half-Heusler BiNiMg
functional: SevenNet-l3i5 (machine-learned potential)
remark: without LO-TO splitting
top zone-centre optical mode: 223 cm⁻¹

cubic BaTiO3 (Pm-3m), +1.6% biaxial strain in the (001) plane
functional: DFT-PBE
V/N: 13.3 Å^3/atom
observed: unstrained BaTiO3 (Pm-3m): volume 12.89 Å³/atom (diffraction)

C15 Zn$_2$Hf (Fd$\bar{3}$m)
functional: DFT-r2SCAN
D(E) averaged from about 0.2 eV below to about 0.2 eV above E$_F$: 1.086 states/eV per atom

rhombohedral NiNbSi$_4$ (R$\bar{3}$m)
functional: DFT-PBEsol
mass per unit volume: 4.992 g/cm3
mean NN distance: 2.348 Å
a: 3.658 Å
unit-cell edge length c: 22.73 Å
average nearest-neighbor distance at the 8-coordinate Nb site: 2.647 Å

D03-ordered triiron aluminide, at 5 GPa
functional: DFT-PBEsol
V/N: 11.2 Å^3/atom

ScBN2 (P-6m2)
functional: PET-OMat-S (machine-learned potential)
V/N: 10.6 Å^3/atom

monoclinic Mo$_3$WN$_4$ (P2/m)
functional: DFT-r2SCAN
D(E) averaged from about 0.4 eV below to about 0.4 eV above E$_F$: 0.430 states/eV per atom
relative energy E$_{rel}$ (reference: C2/m ordering): 2.234 meV atom⁻¹

Ge2Si (C2/m), +0.5% biaxial strain in the (001) plane
functional: PET-MAD-S 1.6 (machine-learned potential)
V/N: 22.0 Å^3/atom

tetragonal tungsten disilicide, -1% uniaxial strain along [100]
functional: rev-vdW-DF2
V/N: 13.6 Å^3/atom
observed: unstrained WSi2 (I4/mmm): volume 13.48 Å³/atom (diffraction)

rock-salt TiN (Fm-3m), -0.5% uniaxial strain along [110]
functional: MEAM (force field)
remark: without LO-TO splitting
top zone-centre optical mode: 550 cm⁻¹

orthorhombic FeSc$_3$C$_4$ (Immm)
functional: DFT-PBEsol
mass per unit volume: 4.595 g/cm3
mean NN distance: 1.859 Å
a: 3.362 Å
cell length b: 4.299 Å
unit-cell edge length c: 11.94 Å
average nearest-neighbor distance at the 4-coordinate Fe site: 2.047 Å
observed: a = 3.369, b = 4.382, c = 12.096 Å (293 K, X-ray diffraction, on the paper's own axes)

rhombohedral lithium scandium tetrafluoride (LiScF$_4$) (R$\bar{3}$m)
functional: DFT-r2SCAN
ΔH$_f$: -3.80 eV atom⁻¹

tetragonal TiSnBa$_2$O$_6$ (P4mm)
functional: DFT-PBE
total-energy difference E − E_Pmm2: -7.38 meV atom⁻¹

trigonal NiFeTe$_2$ (P$\bar{3}$m1)
functional: DFT (LDA)
D(E) averaged from about 0.2 eV below to about 0.2 eV above E$_F$: 0.976 states/eV per atom
mean carrier speed at the Fermi energy: 2.916 10⁵ m/s

orthorhombic GaIn$_4$P$_5$ (Imm2), +3% uniaxial strain along [001]
functional: HSE06@PBE
calculated direct gap E$_g$,dir: 1.337 eV
observed: unstrained Ga0.2In0.8P (alloy, F-43m): band gap 1.54 eV (single crystal, 300 K, direct, absorption)

spinel zinc silicate
functional: SevenNet-l3i5 (machine-learned potential)
ΔH$_f$: -1.90 eV atom⁻¹
observed: Zn2SiO4 (R-3): formation enthalpy -391.3 kcal/mol (298 K)

indium(III) iodide (InI$_3$), freestanding sheet
functional: rSCAN
conduction-band effective mass: 1.29 m_e

Ti3Nb2C2N3 (R3m)
functional: MACE-MPA-0 (machine-learned potential)
V/N: 10.3 Å^3/atom

hexagonal Na3Sb (P63/mmc), +2.4% biaxial strain in the (11-20) plane
functional: SevenNet-l3i5 (machine-learned potential)
V/N: 30.8 Å^3/atom
observed: unstrained Na3Sb (P63/mmc): volume 29.48 Å³/atom (diffraction)

Sn$_2$S$_3$Se, freestanding sheet
functional: HSE06@PBE
remark: doubtful
electron affinity (EA): 5.29 eV

orthorhombic Si$_3$GeO$_8$ (Pmmm), +0.5% uniaxial strain along [100]
functional: GLLB-SC
orientationally averaged effective hole mass (harmonic average): 1.687 m_e

MoSn2S6 (C2/m)
functional: r2SCAN+rVV10
remark: doubtful: it includes the strain energy of another functional's geometry
ΔH$_f$: -0.57 eV atom⁻¹

rhombohedral PbCs$_4$Cl$_6$ (R$\bar{3}$c), -1.6% biaxial strain in the (11-20) plane
functional: DFT-PBE
ΔE vs. the undeformed cell: 1.868 meV atom⁻¹
mean in-plane normal stress in the tension-positive convention: -0.382 GPa

W2MoSi6 (C222), -1% uniaxial strain along [001]
functional: DFT-PBEsol
a: 4.592 Å
cell length b: 7.963 Å
unit-cell edge length c: 6.531 Å
mass per unit volume: 8.790 g/cm3
mean NN distance: 2.540 Å
d$_{min}$(Si–first shell): 2.534 Å

GaAlPSb (R3m), -0.75% biaxial strain in the (0001) plane
functional: rSCAN
remark: doubtful
D(E) averaged from about 0.2 eV below to about 0.2 eV above E$_F$: 0.015 states/eV per atom

rock-salt cadmium oxide, at 3 GPa
functional: DFT-PBE
V/N: 13.4 Å^3/atom
observed: CdO (Fm-3m) at ambient pressure: volume 12.94 Å³/atom (diffraction)

wurtzite CdTe (P63mc), started as wurtzite
functional: DFT-PBE
a: 4.658 Å
unit-cell edge length c: 7.639 Å
mass per unit volume: 5.552 g/cm3
mean NN distance: 2.855 Å
smallest separation between any cadmium atom and another atom: 2.855 Å
observed: a = 4.57, c = 7.47 Å (wurtzite, 298 K), density 5.9 g/cm³ (wurtzite, 300 K)

tetragonal AlScN$_2$ (P4/mmm)
functional: PET-OMat-S (machine-learned potential)
remark: without LO-TO splitting
top zone-centre optical mode: 630 cm⁻¹

rhombohedral magnesium germanium nitride (MgGeN$_2$) (R3m), +0.75% biaxial strain in the (0001) plane
functional: DFT-PBEsol
lattice strain perpendicular to the (0001) planes: -0.302 %

Li2Ni3NbO8 (P63mc), -1.5% biaxial strain in the (0001) plane
functional: DFT-PBE
a: 5.733 Å
unit-cell edge length c: 9.679 Å
mass per unit volume: 4.953 g/cm3
mean NN distance: 1.884 Å
d$_{min}$(Ni–first shell): 1.874 Å
longest Ni–X distance (X = first-shell neighbor): 2.047 Å

trigonal zirconium molybdate (ZrMo$_2$O$_8$) (P$\bar{3}$m1), -0.75% biaxial strain in the (0001) plane
functional: PBE+D3(BJ)
static dielectric constant ε$_0$: 11.9

BaSrTi2O6 (I4mm), +1.8% shear strain between [100] and [001]
functional: DFT-PBEsol
remark: doubtful: the cells may differ in a second way, such as a distortion that only some of them made, so their differences needn't come from the stated change
conduction-band effective mass: 0.64 m_e